With HSE06 hybrid DFT, we obtain for ordered CaS0.5Te0.5 (P4/mmm) a density of 3.539 g/cm³, a mean distance to the nearest neighbour of 3.041 Å, a lattice constant a of 4.301 Å, a lattice constant c of 6.083 Å and a mean distance from the Ca site to its 6 nearest neighbours of 3.041 Å.

With r2SCAN meta-GGA, we obtain for Ta2W4Mo (R-3m) a lowest optical phonon at the zone centre (negative if imaginary) of 134.2 cm⁻¹.

Calculations on CsRbLi4BiSb (Pmm2) with PBEsol+D3 (remark: without LO-TO splitting) yield a top optical phonon of 409 cm⁻¹.

Calculations on YAg3P (P4mm) with r2SCAN+SOC yield a density of states within about 0.4 eV of the Fermi level of 0.339 states/eV per atom.

Calculations on Ni3Zn (Pm-3m) (at the lattice parameters of Ni3Al) with GGA-PBEsol yield a calculated band gap of 0.00 eV.

In the lab, unstrained ZnGa2GeN4 (alloy, P63mc) shows a band gap of 3.02 eV. With GLLB-SC, we obtain for ZnGa2GeN4 (I-42m) (at the lattice parameters of ZnAl2GeN4) a calculated band gap of 3.24 eV.

With DFT-LDA, we obtain for Mg2LaTaO6 (R-3) (remark: doubtful) a hole mass (harmonic mean over directions) of 2.554 m_e.

Calculations on MgTiF6 (Fm-3m) with HSE06 hybrid DFT yield a calculated smallest direct gap of 6.843 eV.

With GGA-PBEsol, we obtain for RbKNaSb (F-43m) a bulk modulus of 17 GPa.

Calculations on InHOSe (P2_1/m) with r2SCAN+D3(BJ) yield a mean electronic relative permittivity of 5.022 and a long-wavelength refractive index (mean over directions) of 2.241.

Calculations on Zn4InGaO7 (P6_3/mmc) (under biaxial strain of -1.2% in the (0001) plane) with MACE-MPA-0 (machine-learned potential) yield a volume of 12.2 Å³ per atom.

Calculations on LiCuAl2Se4 (I-4) with evGW@r2SCAN yield a calculated band gap of 3.34 eV.

With GGA-PBEsol, we obtain for ZrTi2Pd3Si3 (P3m1) an energy of formation of -0.73 eV per atom.

Calculations on In5GaAs3PSb2 (P1) (under biaxial strain of +1.2% in the (010) plane) with GGA-PBEsol yield a volume of 29.0 Å³ per atom.

Calculations on NaAlSnPbO6 (R3) with SCAN yield an energy of formation of -1.97 eV per atom.

With HSE06 hybrid DFT, we obtain for NiCuIn4 (I422) a calculated band gap of 0.00 eV.

Calculations on MnCo2AgN (P4/mmm) with r2SCAN+rVV10 yield an energy of formation of -0.11 eV per atom.

With SCAN, we obtain for WMo2Re (P4/mmm) a calculated band gap of 0.00 eV.

Calculations on MgNi2Ga (P4/mmm) (on the lattice of MgPd2Ga) with SOGGA yield a lowest optical phonon at the zone centre (negative if imaginary) of 89.42 cm⁻¹.

With vdW-DF-cx, we obtain for ordered BaGa2Te1.5Se2.5 (Pm) a volume of 30.9 Å³ per atom.

Calculations on LaYNiCu (Amm2) with SCAN yield a density of states within about 0.2 eV of the Fermi level of 0.789 states/eV per atom.

Calculations on RbAlS2 (C2/c) with r2SCAN meta-GGA yield a calculated band gap of 3.93 eV.

With WC, we obtain for ordered Mg0.5Zn0.5La (Fm-3m) (remark: without LO-TO splitting) a top optical phonon of 212 cm⁻¹.

With BEEF-vdW, we obtain for Rb4AuBr3 (Cmmm) (remark: doubtful) a hole mass (harmonic mean over directions) of 3.336 m_e.

With HSE06 hybrid DFT, we obtain for ordered Cd0.25Zn0.75Se0.75Te0.25 (Pmm2) (uniaxial strain ∥ [010]: +2.4%, transverse dimensions constant) a calculated smallest direct gap of 1.643 eV, an energy relative to the unstrained cell of 4.186 meV/atom and a uniaxial stress, positive in tension of 2.109 GPa.

Calculations on Mn2Co3Al (Cmmm) with HISS (remark: doubtful: the cell isn't fully relaxed) yield a volume of 14.4 Å³ per atom.

Calculations on ordered Sn0.2Si0.8C (Imm2) with r2SCAN meta-GGA yield a mean electron mass of 0.29 electron masses.

With GGA-PBEsol, we obtain for ordered BeZnS0.5Te1.5 (P-4m2) a lowest optical phonon at the zone centre (negative if imaginary) of 50.02 cm⁻¹.

With DFT-LDA, we obtain for BAlAs2 (Pmm2) (under biaxial strain of -3% in the (001) plane) a volume of 16.9 Å³ per atom.

Calculations on CoV (Pm-3m) with r2SCAN meta-GGA yield a density of 7.568 g/cm³, a mean distance to the nearest neighbour of 2.502 Å, a lattice constant a of 2.889 Å and a mean distance from the V site to its 8 nearest neighbours of 2.502 Å.

Calculations on La2Ga2O2Se3S (Pmc2_1) with r2SCAN meta-GGA yield a mean electronic relative permittivity of 6.973 and a long-wavelength refractive index (mean over directions) of 2.641.

Calculations on LuSc3C2F4 (Cm) with rVV10 (remark: doubtful) yield a hole mass (harmonic mean over directions) of 1.000 m_e.